Sr3V2O8 in R-3m, +1.5% biaxial strain in the (10-10) plane by DFT-HSE06 => calculated smallest direct gap 5.442 eV; vs measured: unstrained Sr3V2O8 (R-3m): band gap 3.45 eV (powder, 295 K, UV-visible diffuse reflectance)
HfRu4VN6 in P3m1, trigonal by PBEsol+DMFT => highest long-lived on-site d-electron moment in the paramagnetic (PM) phase 0.330 μ_B, largest equal-time local magnetic moment of any d shell 1.578 μ_B, quasiparticle mass enhancement factor m*/m_b 1.299